DFT results

## InGa2AlAs4 (space group I-4), neutral Al-on-In antisite, 32-atom cell
HSE results
calculated maximum gap around the Fermi energy: 1.496 eV
calculated occupied-unoccupied gap: 1.496 eV

## AlGa5P4As2 (space group Pm, no. 6)
DD-r2SCANH results
calculated maximum gap around the Fermi energy: 2.153 eV
calculated occupied-unoccupied gap: 2.153 eV

## Hg4CdMg2Te7 (space group Cm, no. 8)
B3LYP results
calculated maximum gap around the Fermi energy: 0.807 eV
calculated occupied-unoccupied gap: 0.807 eV

## CdHg3Zn4Te8 (space group Pmm2), In substituting for Hg (site 2 of 2), 1 in 6
HSE results
calculated maximum gap around the Fermi energy: 0.865 eV
calculated occupied-unoccupied gap: 0.000 eV

## γ-yttrium disilicate, Ge-on-Si substitution, sublattice concentration 1/8
SCAN0 results
calculated maximum gap around the Fermi energy: 7.640 eV
calculated occupied-unoccupied gap: 7.640 eV

## Al2GaP2As (space group I-4m2, no. 119), Pb-on-Al substitution, 10% Pb-doped
HSE results
calculated maximum gap around the Fermi energy: 1.281 eV
calculated occupied-unoccupied gap: 0.486 eV
total magnetic moment per cell: 1 μB
maximum spin magnetic moment on a single atom: 0.111 μB

## PdRb2F3Br (space group Amm2, no. 38), neutral Pd vacancy, 28-site supercell
DD-r2SCANH results
remark: doubtful
calculated maximum gap around the Fermi energy: 2.383 eV

## Mg7ZnO8 (space group Cm), neutral O vacancy (site 7 of 8), 32-atom cell
GGA-PBEsol results
calculated maximum gap around the Fermi energy: 1.139 eV
calculated occupied-unoccupied gap: 1.139 eV

## MgSr2PoO6 (space group C2/m, no. 12), neutral O vacancy (3-fold site), 30-site supercell
HSE results
remark: doubtful
calculated maximum gap around the Fermi energy: 1.815 eV

## ordered ZnSe0.25Te0.75 (space group P-43m, no. 215), Sb-on-Zn substitution, sublattice concentration 1/16
HSE12 results
remark: doubtful: the step to a band edge, which was taken from another method's bands, may not hold here
calculated maximum gap around the Fermi energy: 1.135 eV

## TlYNa2Br6 (space group R3, no. 146), In-on-Tl substitution, sublattice concentration 1/4
GGA-PBEsol results
calculated maximum gap around the Fermi energy: 3.154 eV
calculated occupied-unoccupied gap: 3.154 eV

## rock salt magnesium selenide (space group Fm-3m, no. 225), Mn-on-Mg substitution, sublattice concentration 1/27
DD-r2SCANH results
remark: doubtful: the step to a band edge, which was taken from another method's bands, may not hold here
calculated maximum gap around the Fermi energy: 3.632 eV
calculated occupied-unoccupied gap: 3.632 eV
measured: undoped MgSe (zinc blende, F-43m): band gap 4.05 eV (300 K)

## Ca9Sn3O2 (space group P-3m1), Cd substituting for Ca (14-fold site), 1 in 18
CAM-B3LYP+SOC results
remark: doubtful
calculated maximum gap around the Fermi energy: 1.982 eV
calculated occupied-unoccupied gap: 1.982 eV

## AgCNS (space group Pnnm, no. 58), Se-on-N substitution, 12.5% Se-doped
HSE results
calculated maximum gap around the Fermi energy: 1.943 eV
calculated occupied-unoccupied gap: 1.943 eV
total magnetic moment per cell: 1 μB
maximum spin magnetic moment on a single atom: 0.373 μB
measured: AgCNS (C2/c): band gap 3.4 eV (powder, nanostructure, diffuse reflectance)

## Cr2Tl2BaO8 (space group R-3m, no. 166), neutral Tl on the Cr site, 26-site supercell
HSE results
calculated maximum gap around the Fermi energy: 0.938 eV
calculated occupied-unoccupied gap: 0.122 eV

## ordered Mg0.75Hg0.25Se (space group Pmn2_1, no. 31)
HSE results
calculated maximum gap around the Fermi energy: 2.526 eV
calculated occupied-unoccupied gap: 2.526 eV

## HfZrSn2S8 (space group C2/m)
LDA results
calculated maximum gap around the Fermi energy: 0.221 eV
calculated occupied-unoccupied gap: 0.221 eV

## HgMnK2Cl6 (space group P-1, no. 2)
GGA-PBEsol results
remark: not the ground state; doubtful
calculated maximum gap around the Fermi energy: 0.406 eV

## ordered Hf0.5Zr0.5SSe (space group P2_1/m, no. 11)
HSE06+D3 results
calculated maximum gap around the Fermi energy: 1.361 eV
calculated occupied-unoccupied gap: 1.361 eV

## Li3ClI2 (space group Imm2, no. 44), neutral Cl vacancy, 30-site supercell
GW (G₀W₀@r2SCAN) results
calculated maximum gap around the Fermi energy: 2.818 eV
calculated occupied-unoccupied gap: 2.457 eV

## TaLaN2O (space group Pmc2_1, no. 26), P-on-N substitution (6-fold site), sublattice concentration 1/16
HSE results
calculated maximum gap around the Fermi energy: 1.835 eV
calculated occupied-unoccupied gap: 1.835 eV
measured: undoped TaLaN2O (perovskite): optical gap 2.0 eV (powder, 298 K, diffuse reflectance onset)

## CaF2 (space group Fm-3m)
HSE results
calculated maximum gap around the Fermi energy: 9.493 eV
calculated occupied-unoccupied gap: 9.493 eV
measured: band gap 12.5 eV

## In2ScYN4 (space group C2/m, no. 12)
HSE results
calculated maximum gap around the Fermi energy: 2.173 eV
calculated occupied-unoccupied gap: 2.173 eV

## RhNiF6 (space group R-3, no. 148)
HSE results
calculated maximum gap around the Fermi energy: 2.213 eV
calculated occupied-unoccupied gap: 2.213 eV
maximum spin magnetic moment on a single atom: 1.810 μB